First-principles data

Ni4Zn(100) surface [I4/m] (8.3 Å slab) was studied in r²SCAN, where its net magnetic moment μ equals 0.46 μ_B/atom.
A 2D sheet of H2CoO2 [P-3m1] (3-layer) was studied in rMGGAC, where its net magnetic moment μ equals 0.60 μ_B/atom.
Within AM05, MnAu8Cu2(110) surface [C2/m] (7.7 Å slab) is found to have a net magnetic moment μ of 0.39 μ_B/atom.
Within PBEsol+SOC, the (110) surface of MnAuCuAl [F-43m] (4.3 Å film) is found to have a net magnetic moment μ of 1.08 μ_B/atom.
MnRh5In4(110) surface [P4/mmm] (8.9 Å slab) was studied in r²SCAN, where its net magnetic moment μ equals 0.48 μ_B/atom.
Within HSE06, FeSO4 [Pmn21] (remark: not the ground state) is found to have a net magnetic moment μ of 0.67 μ_B/atom.
Within PBEsol+SOC, CuTaVO6 [P1] (remark: not the ground state) is found to have a net magnetic moment μ of 0.11 μ_B/atom.
A slab model of the (10-10) surface of Zr2NiZn3 (~9 Å thick, indexed on the ordered crystal's axes, outermost Zn replaced by Hg) was studied in r²SCAN, where its net magnetic moment μ equals 0.28 μ_B/atom.
Within HSE06, Sr2InReO6(010) surface [P21/c] (8.6 Å slab) is found to have a net magnetic moment μ of 0.20 μ_B/atom.
Within PBEsol, a slab model of the (110) surface of MgIr8 (thickness ≈ 12 Å, indexed as {100} in the underlying cubic cell, Co substituted for the outermost Ir) is found to have a net magnetic moment μ of 0.65 μ_B/atom.
Within MGGAC, LiNbO3-type TiNiO3 (remark: not the ground state) is found to have a net magnetic moment μ of 0.40 μ_B/atom. In experiments on TiNiO3 (R-3), the saturation moment per atom is 0.446 μB (in a saturating field, 1.5 K, pulsed-field magnetisation).
Within r²SCAN, FeRh2In(110) surface [Fm-3m] (6.5 Å slab) is found to have a net magnetic moment μ of 1.14 μ_B/atom.
Ag2Co6CuIrAl6 [I4mm] was studied in r²SCAN, where its net magnetic moment μ equals 0.58 μ_B/atom.
Li4IrO4(101) surface [I4/m] (9.8 Å slab) was studied in HSE06 (remark: not the ground state; doubtful: two programs disagree under PBEsol), where its net magnetic moment μ equals 0.33 μ_B/atom.
Within PBEsol+SOC, MnPtSe4 [C2/m] (remark: not the ground state) is found to have a net magnetic moment μ of 0.49 μ_B/atom.
The (100) surface of Fe4CoPdNi2 [I4mm] (9.0 Å film) was studied in r²SCAN, where its net magnetic moment μ equals 1.95 μ_B/atom.
V2TaMoS8 [Imm2] was studied in optPBE-vdW, where its net magnetic moment μ equals 0.15 μ_B/atom.
LaRuCo2(11-20) surface [R3m] (4.1 Å slab) was studied in r²SCAN+rVV10, where its net magnetic moment μ equals 1.04 μ_B/atom.
Within HSE06, CaMnSb2(100) surface [P4/nmm] (10.7 Å slab) (remark: not the ground state) is found to have a net magnetic moment μ of 1.09 μ_B/atom.
WV2O6 [P42/mnm] was studied in HSE12s, where its net magnetic moment μ equals 0.44 μ_B/atom.
Within PBEsol, Co2Ge(001) surface [P4/nmm] (5.8 Å slab) is found to have a net magnetic moment μ of 0.69 μ_B/atom.
Ag2Cu3F8(110) surface [C2/m] (15.3 Å slab) was studied in HSE12s, where its net magnetic moment μ equals 0.23 μ_B/atom.
ScTiCo2(110) surface [Fm-3m] (4.3 Å slab) was studied in r²SCAN (remark: doubtful), where its net magnetic moment μ equals 0.07 μ_B/atom.
Fe2NiGa(100) surface [I4/mmm] (3.5 Å slab) was studied in LDA, where its net magnetic moment μ equals 1.36 μ_B/atom.